First-principles data

| Crystal | Symmetry | Case | Functional | Remark | Result | experimental value |
|---|---|---|---|---|---|---|
| HgSnSeTe | #38 | - | vdW-DF3-opt2 | doubtful: it includes the strain energy of another functional's geometry | formation energy -0.13 eV/atom | - |
| Ca$_2$TiO$_4$ | #139 | - | GLLB-SC | doubtful | electron effective mass 0.74 m_e | - |
| TiBi$_2$ | #62 | - | DFT (PBEsol) | - | density of states within about 0.4 eV of the Fermi level 0.641 states/eV per atom | - |
| BTe | #42 | [010]–[100] shear strain: +1.12% | TASK | doubtful | electron effective mass 0.37 m_e | - |
| alpha-Na$_2$UO$_4$ | - | [010]–[100] shear strain: +1.5% | r2SCAN+D4 | - | mean electronic relative permittivity 3.578; long-wavelength refractive index (mean over directions) 1.891 | - |
| NiCuAl4 | P3m1 | - | optB88-vdW | - | density of states within about 0.2 eV of the Fermi level 0.345 states/eV per atom | - |
| NiWO$_4$ | #13 | FM configuration | DFT (r2SCAN) | - | largest spin moment on one atom 1.645 μB | NiWO4 (P2/c): ordered moment 2.25 μB (single crystal, for Ni, single-crystal neutron diffraction) |
| BaSnO3 | R-3 | at 20 GPa | hybrid DFT (HSE06) | - | volume 13.7 Å³/atom | BaSnO3 (Pm-3m) at ambient pressure: volume 13.87 Å³/atom (diffraction) |
| InAlGe$_2$O$_7$ | #12 | - | DFT (r2SCAN) | - | electron effective mass 0.32 m_e | - |
| Ag$_2$SnGeTe$_4$ | #42 | - | DFT (PBEsol) | - | volume 31.3 Å³/atom | - |
| beta-Pu$_2$O$_3$ | - | - | PBEsol+U | doubtful | density of states within about 0.2 eV of the Fermi level 0.778 states/eV per atom; spin polarisation near the Fermi level 100 % | - |
| TaPtS$_2$Se$_2$ | #10 | pressurized to 2 GPa | r2SCAN+D3(BJ) | - | density of states within about 0.2 eV of the Fermi level 0.524 states/eV per atom | - |
| Al$_2$PAs | #164 | - | PET-OMat-S (machine-learned potential) | - | formation energy -0.27 eV/atom | - |
| Ni$_2$Cu | #164 | (0001) plane strained biaxially by +0.75% | PET-OMat-S (machine-learned potential) | - | energy relative to the unstrained cell 1.429 meV/atom; mean in-plane stress, positive in tension 2.704 GPa | - |
| Rb3TcO4 | I-42m | - | HLE17 | - | electron effective mass 2.79 m_e | - |
| Hf$_6$SnBi$_2$ | #189 | - | DFT (r2SCAN) | - | density 13.01 g/cm³; mean distance to the nearest neighbour 2.903 Å; lattice constant a 7.651 Å; lattice constant c 4.047 Å; mean distance from the Hf site to its first shell of neighbours 3.131 Å | - |
| CaAg | Pm-3m | - | hybrid DFT (HSE06) | - | volume 26.5 Å³/atom | CaAg (Cmcm): volume 27.22 Å³/atom (diffraction) |
| alpha-Li$_2$O | - | - | DFT (LDA) | - | volume 7.8 Å³/atom | volume 8.19 Å³/atom (diffraction) |
| Mn$_2$SnSe$_4$ | #121 | - | DFT (PBEsol) | - | bulk modulus 28 GPa | - |
| TaNbCo$_4$ | #187 | - | MACE-MPA-0 (machine-learned potential) | - | bulk modulus 217 GPa | - |
| Al$_4$SnSiSe$_2$ | #82 | - | DFT (r2SCAN) | - | electron effective mass 0.36 m_e | - |
| W3MoS8 | Imm2 | at 8 GPa | optB86b-vdW | - | volume 16.1 Å³/atom | - |
| Cd$_6$ZrO$_8$ | #225 | pressurized to 2 GPa | DFT (r2SCAN) | - | volume 13.8 Å³/atom | - |
| BaCrPO₆ | P312 | at the lattice parameters of BaMoPO₆ | vdW-DF-cx | - | largest spin moment on one atom 1.057 μB | - |